We ran DD-r2SCANH on magnesium silicon arsenide (MgSiAs2) (space group No. 33) and found that its calculated lowest direct band-gap energy E_dir is 2.562 eV. Experiment gives MgSiAs2 (I-42d) a band gap of 1.83 eV.
We ran GW (G₀W₀@PBE) on CaY2SnO6 (space group No. 146) (+4.5% (10-10) biaxial strain) and found that its calculated lowest direct band-gap energy E_dir is 4.885 eV.
We ran DFT-r2SCAN on NaAlSe2O8 (space group C2/m) and found that its calculated lowest direct band-gap energy E_dir is 4.285 eV.
When cubic perovskite strontium germanate is calculated with DFT-HSE06, the calculated lowest direct band-gap energy E_dir is 2.805 eV. Experiment gives SrGeO3 (Pm-3m) a smallest direct gap of 3.5 eV (cubic perovskite).
When B2PSb (space group No. 160) (pressure: 4 GPa) is calculated with GLLB-SC, the calculated lowest direct band-gap energy E_dir is 1.871 eV.
When Al3NP2 (space group Imm2) is calculated with B1WC, the calculated lowest direct band-gap energy E_dir is 1.152 eV.
When 1T-HfSe2 (space group P-3m1) (-1.5% uniaxial strain along [11-20], other dimensions held) is calculated with rev-vdW-DF2, the calculated lowest direct band-gap energy E_dir is 1.210 eV. As measured, unstrained HfSe2 (1T, P-3m1) has a smallest direct gap of 2.02 eV (reflectivity).
We ran DFT (LDA) on ZnN2 (space group No. 12) (lattice fixed to that of HgN2) and found that its calculated lowest direct band-gap energy E_dir is 0.902 eV.
We ran GW (G₀W₀@HSE06) on ZnBi2F8 (space group C2/m) and found that its calculated lowest direct band-gap energy E_dir is 7.804 eV.
We ran r2SCAN+rVV10 on SiC2O4 (space group C2/c) and found that its calculated lowest direct band-gap energy E_dir is 1.975 eV.
We ran N12-SX on AgCdI3 (space group No. 12) and found that its calculated lowest direct band-gap energy E_dir is 2.525 eV.
We ran DFT-HSE06 on lithium thiophosphate (Li3PS4) (space group No. 215) and found that its calculated lowest direct band-gap energy E_dir is 2.735 eV.
We ran r2SCANh on wurtzite zinc oxide (under +5.4% shear between [1-100] and [11-20]) and found that its calculated lowest direct band-gap energy E_dir is 2.049 eV. In experiments on unstrained ZnO (P63mc), the band gap is 3.37 eV (300 K).
When ZnGaAsS (space group No. 160) (under biaxial strain of +2.25% in the (0001) plane, other dimensions fixed) is calculated with DFT-r2SCAN, the calculated lowest direct band-gap energy E_dir is 1.308 eV.
We ran DSH on Bi4P2Se3 (space group No. 164) and found that its calculated lowest direct band-gap energy E_dir is 0.509 eV.
We ran r2SCANh+SOC on BaIn2O4 (space group No. 182) and found that its calculated lowest direct band-gap energy E_dir is 2.635 eV. Experiment gives BaIn2O4 (monoclinic, P21/c) a band gap of 2.8 eV (powder, diffuse reflectance).
We ran optB88-vdW on gallium antimonate (GaSbO4) (space group No. 12) (lattice fixed to that of ScSbO4) and found that its calculated lowest direct band-gap energy E_dir is 0.659 eV.
When SrSc2Se4 (space group No. 227) (lattice fixed to that of SrLu2Se4) is calculated with DFT-HSE06, the calculated lowest direct band-gap energy E_dir is 2.712 eV.
When PbZn5S4Te2 (space group No. 8) is calculated with DFT-HSE06, the calculated lowest direct band-gap energy E_dir is 2.244 eV.
When thortveitite-type lutetium pyrosilicate (pressure: 8 GPa) is calculated with PBE0-1/3, the calculated lowest direct band-gap energy E_dir is 8.269 eV. As measured, Lu2Si2O7 (C2/m) at ambient pressure has an optical gap of 7.15 eV (10 K, exciton peak in synchrotron VUV luminescence excitation).
When ordered CdS0.2Se0.8 (space group No. 160) is calculated with r2SCANh, the calculated lowest direct band-gap energy E_dir is 1.597 eV.
We ran DFT-HSE06 on post-perovskite calcium stannate (uniaxial strain ∥ [100]: +2%) and found that its calculated lowest direct band-gap energy E_dir is 4.104 eV.
When ordered Ga0.75Al0.25P (space group No. 38) (lattice fixed to that of Ga3AlAs4) is calculated with rVV10, the calculated lowest direct band-gap energy E_dir is 0.932 eV.
We ran mTASK on Ga2AlPSb2 (space group No. 156) (lattice fixed to that of Ga2AlPAs2) and found that its calculated lowest direct band-gap energy E_dir is 1.746 eV.
We ran DD-RSH-CAM on ordered Ga0.625Al0.375P (space group No. 160) and found that its calculated lowest direct band-gap energy E_dir is 2.741 eV.
When silver(III) oxide (Ag2O3) (space group No. 43) is calculated with DFT-PBEsol, the calculated lowest direct band-gap energy E_dir is 0.659 eV.
We ran DD-PBE0 on NaLuPo2 (space group R-3m) (+2.4% uniaxial strain along [11-20], other dimensions held) and found that its calculated lowest direct band-gap energy E_dir is 1.890 eV.
We ran r2SCAN+D3(BJ)-ATM on Ba2SrO3 (space group No. 71) (uniaxial strain ∥ [010]: +1.5%) and found that its calculated lowest direct band-gap energy E_dir is 2.718 eV.
When CaN2Cl2 (space group No. 12) (+2.4% (001) biaxial strain) is calculated with evGW@r2SCAN, the calculated lowest direct band-gap energy E_dir is 10.94 eV.
We ran M06-SX on AuAlO2 (space group Pna21) and found that its calculated lowest direct band-gap energy E_dir is 2.498 eV.
When scheelite SrWO4 (space group I41/a) is calculated with optB88-vdW, the calculated lowest direct band-gap energy E_dir is 4.512 eV.
We ran r2SCAN+SOC on AlInGa2N2As2 (space group No. 6) (under biaxial strain of +4.5% in the (001) plane, other dimensions fixed) (remark: doubtful: the gap is so narrow that the bands may be crossed or inverted) and found that its calculated lowest direct band-gap energy E_dir is 0.052 eV.